{"compound": "CsPbSbBr6", "space_group": "P312, trigonal", "method": "PBEsol+D3(BJ)", "electron band mass [m₀]": 0.66}
{"compound": "RbBrF", "space_group": "I4/mmm", "method": "DFT (r2SCAN)", "lowest zone-center optical phonon frequency (negative if imaginary) [cm^-1]": 41.32}
{"compound": "K2NaBi", "space_group": "F-43m", "method": "DFT (r2SCAN)", "mh* (harmonic average over directions) [m₀]": 0.244}
{"compound": "SbInO3", "space_group": "Pnma, orthorhombic", "method": "hybrid DFT (HSE06)", "calculated band gap [eV]": 2.88}
{"compound": "Mo2Si", "space_group": "I4/mcm, tetragonal", "system": "+5.4% shear, axes [100] and [001]", "method": "DFT (LDA)", "lowest zone-center optical phonon frequency (negative if imaginary) [cm^-1]": 143.5}
{"compound": "LaNiZnGa2", "space_group": "I-4m2, tetragonal", "method": "PBEsol+SOC", "density of electronic states g(E) within roughly 0.2 eV on either side of the Fermi level [states/eV per atom]": 0.785}
{"compound": "NiAs-type titanium(II) sulfide", "observed": "volume = 15.18 Å³/atom (diffraction)", "method": "hybrid DFT (HSE06)", "volume per atom [Å^3/atom]": 14.4}
{"compound": "yttrium tantalate", "space_group": "C2/m, monoclinic", "method": "r²SCAN+D3(BJ)-ATM", "remark": "doubtful", "mh* (harmonic average over directions) [m₀]": 8.776}
{"compound": "Ta3Mg", "space_group": "P4/mmm, tetragonal", "system": "in the Ta3In lattice", "method": "DFT (r2SCAN)", "calculated band gap [eV]": 0.00}
{"compound": "PdNb2S4Se2", "space_group": "C2/m", "system": "-0.5% uniaxial strain along [010]", "method": "HSE06+D3(BJ)", "calculated band gap [eV]": 0.00}
{"compound": "gallium orthoarsenate", "space_group": "Cmmm, orthorhombic", "method": "vdW-DF-cx", "electron band mass [m₀]": 0.20}
{"compound": "KBe4As3", "space_group": "P4/mmm", "method": "DFT-PBEsol", "E_form [eV/atom]": -0.25}
{"compound": "ZrSi4C5", "space_group": "I-4, tetragonal", "method": "hybrid DFT (HSE06)", "calculated Eg^dir [eV]": 2.765, "shear modulus (VRH average) [GPa]": 111.4, "VRH Young's modulus [GPa]": 283.6, "elastic modulus C11 [GPa]": 329.2, "elastic modulus C12 [GPa]": 134.5, "elastic modulus C13 [GPa]": 154.2}
{"compound": "tetragonal diplatinum silicide", "system": "+1.2% (100) biaxial strain", "method": "MS1", "calculated band gap [eV]": 0.00}
{"compound": "KIrS2", "space_group": "R3m, rhombohedral", "system": "ε_[0001] = +1.5%, uniaxial", "method": "hybrid DFT (HSE06)", "lowest zone-center optical phonon frequency (negative if imaginary) [cm^-1]": 97.95}
{"compound": "2H-CuAlO2", "space_group": "P63/mmc", "system": "-3.6% biaxial strain in the (11-20) plane, other dimensions held", "observed": "unstrained CuAlO2 (R-3m): static permittivity = 9.3 (single crystal, in the basal plane, infrared reflectance and fringe fit)", "method": "DFT-PBEsol", "static k value": 9.6}